Computed values

ScI₃O₉ (space group P6₃, hexagonal) was studied in PBEsol, where its volume equals 15.3 Å³/atom. Measurements on ScI3O9 (R-3) find a volume of 14.67 Å³/atom (diffraction).

Within SevenNet-0 (machine-learned potential), Hf₂Sn₂S₇Se (space group Cm, monoclinic) (biaxially strained by +2% in the (001) plane, cell otherwise fixed) is found to have an energy relative to the unstrained cell of 4.910 meV/atom and a mean in-plane stress, positive in tension of 1.561 GPa.

Cd₂ZnS₃ (space group I4̄m2, tetragonal) (+1% strain applied along the [100] axis) was studied in r²SCAN, where its hole mass (harmonic mean over directions) equals 0.391 m_e, its energy relative to the unstrained cell equals 0.439 meV/atom and its uniaxial stress, positive in tension equals 0.591 GPa.

MoP (space group P63/mmc) (started as wurtzite) was studied in PBE, where its formation energy equals -0.08 eV/atom.

Within PBE, Na₃WN₃ (space group Cc, monoclinic) ((010) in-plane biaxial strain of +0.5%) is found to have an electron effective mass of 0.80 m_e.

Within PET-MAD-S 1.6 (machine-learned potential), InGa2N2As (space group Imm2) is found to have a volume of 16.0 Å³/atom.

Within Stillinger-Weber (force field), HgZnSSe (space group R3m, rhombohedral) (-3.6% strain applied along the [0001] axis) is found to have a lowest optical phonon at the zone centre (negative if imaginary) of 74.84 cm⁻¹.

Within Stillinger-Weber (force field), CdHgZnS₃ (space group P3m1, trigonal) ((0001) in-plane biaxial strain of -1.2%) is found to have a lowest optical phonon at the zone centre (negative if imaginary) of 55.24 cm⁻¹.

Within rVV10, SbNiSe3 (space group C2/m) (at 4.5 GPa) is found to have a density of states within about 0.2 eV of the Fermi level of 0.580 states/eV per atom.

Within r²SCAN, cubic strontium titanium trioxide (space group Pm3̄m, cubic) (uniaxial ε_[111] = -4.5%, ε_⊥ = 0) is found to have a calculated smallest direct gap of 2.375 eV. As measured, unstrained SrTiO3 (cubic perovskite, Pm-3m) has a smallest direct gap of 3.75 eV (Γ-Γ).

NaPO₃ (sodium metaphosphate) (space group R3̄c, rhombohedral) ((0001) in-plane biaxial strain of -1.5%) was studied in r²SCAN, where its volume equals 13.0 Å³/atom. When unstrained NaPO3 (P21/c) is measured, the volume is 13.12 Å³/atom (diffraction).

Within PBEsol, a sheet of Sb2SeTe2 (-1.5% biaxial strain in its plane) (remark: doubtful) is found to have an ionization potential of 5.30 eV.